1. L12 PtNi3 (space group Pm-3m), Ag substituting for Ni, 1 in 24: DFT (r2SCAN) unit cell dimension a 3.644 Å, mean dopant-site bond length (CN = 12) 2.647 Å, relative change in volume per atom 1.736 %
2. Na3AuO2 (space group P42/mnm): hybrid DFT (HSE06) unit cell dimension a 9.707 Å, unit cell dimension c 4.575 Å; vs lab value: a = 9.705, c = 4.578 Å (diffraction)
3. Ta5Cu4Ge4 (space group P-1): DFT (r2SCAN) unit cell dimension a 3.666 Å, unit-cell parameter b 7.476 Å, unit cell dimension c 7.476 Å
4. Nb2VMo (space group Fm-3m): DFT (r2SCAN) unit cell dimension a 6.375 Å